Computed values

At the MS2 level, TiPd2Zn (Fm-3m) shows a calculated band gap of 0.00 eV.

At the PBE+D3(BJ) level, VTiSSe$_{3}$ (Pm, monoclinic) shows a calculated band gap of 0.00 eV.

According to HSE06+D3(BJ), TaVSe5 (Pm) (remark: doubtful: the step to a band edge, which was taken from another method's bands, may not hold here) has a calculated band gap of 0.00 eV.

According to PBE, A-type Y$_{2}$O$_{3}$ (P$\bar{3}$m1, trigonal) has a calculated band gap of 4.23 eV. Experimentally, Y2O3 (Ia-3) has a band gap of 5.6 eV (approximate).

According to r2SCAN, InGaS3 (P63/mmc) has a calculated band gap of 0.34 eV. Experiment gives InGaS3 (P61) a band gap of 2.73 eV (imaging spectroscopic ellipsometry).

At the PBE0@PBE level, AlB$_{3}$N$_{4}$ (P$\bar{4}$m2, tetragonal) shows a calculated band gap of 5.36 eV.

According to HSE06, LiAlO$_{2}$ (P4mm, tetragonal) has a calculated band gap of 2.42 eV.

At the r2SCAN+rVV10 level, HfTiGe$_{2}$ (Cmmm, orthorhombic) (+1.5% uniaxial deformation along [010]) shows a calculated band gap of 0.00 eV.

At the optB88-vdW level, Zr4Al2CN (P-3m1) (+2.4% biaxial strain in the (0001) plane) shows a calculated band gap of 0.00 eV.

According to HSE06@PBE, In$_{2}$Sn$_{2}$O$_{7}$ (C2/m, monoclinic) (under an applied pressure of 6 GPa) has a calculated band gap of 2.93 eV.

At the r2SCAN level, CoFe (P$\bar{6}$m2, hexagonal) shows a calculated band gap of 0.00 eV. When CoFe (phase not stated) is measured, the band gap is 0 eV (metallic, no gap).

At the AM05 level, HfNb$_{5}$C$_{5}$ (Cm, monoclinic) shows a calculated band gap of 0.00 eV.

At the rVV10 level, Hf$_{3}$N$_{4}$ (I$\bar{4}$3d, cubic) shows a calculated band gap of 1.84 eV. Experiment gives Hf3N4 (cubic (c-Hf3N4), I-43d) a band gap of 1.8 eV.

At the r2SCAN level, BaSrTi$_{2}$O$_{6}$ (Amm2, orthorhombic) shows a calculated band gap of 2.33 eV. In experiments on Ba0.5Sr0.5TiO3 (alloy, Pm-3m), the optical gap is 3.96 eV (film).

According to revPBE+D3(BJ), MgZnHg6SeSTe6 (R3m) (remark: doubtful: so small a gap may close between the k-points) has a calculated band gap of 0.06 eV.

At the B3LYP level, SnSiO$_{4}$ (F$\bar{4}$3m, cubic) shows a calculated band gap of 4.85 eV.

According to LDA, a sheet of ZrSSe has a calculated band gap of 0.52 eV.

At the PBEsol level, Fe$_{2}$Co$_{2}$Pd (R3m, rhombohedral) shows a calculated band gap of 0.00 eV.

At the revPBE level, fluorite TiO$_{2}$ shows a calculated band gap of 1.17 eV. In the lab, TiO2 (phase not stated) shows a band gap of 3.2 eV (bulk).

According to PBE0@PBE, Ru$_{2}$GeSi (P2$_{1}$, monoclinic) (remark: doubtful: the k-points may have missed a band edge, or a crossing of bands) has a calculated band gap of 0.90 eV. In experiments on RuSi0.5Ge0.5 (alloy, P213), the band gap is 0.2 eV (electrical transport).

According to r2SCAN+rVV10, an isolated sheet of Mo$_{3}$SnTe$_{8}$ has a calculated band gap of 0.00 eV.

According to HSE06, InGaPAs (R3m) (+0.5% biaxial strain in the (0001) plane) has a calculated band gap of 0.70 eV.

At the HSE06 level, SiGe (P$\bar{6}$m2, hexagonal) (under an applied pressure of 1.5 GPa) shows a calculated band gap of 0.71 eV. In the lab, Si0.5Ge0.5 (alloy, amorphous) shows an optical gap of 1.43 eV (film, hydrogenated a-Si,Ge:H, about 50 at.% Ge, magnetron sputtered, Tauc plot).

According to PBEsol, an isolated sheet of C (uniaxial strain of -2% in the sheet plane, transverse to the shortest primitive vector) has a calculated band gap of 0.00 eV.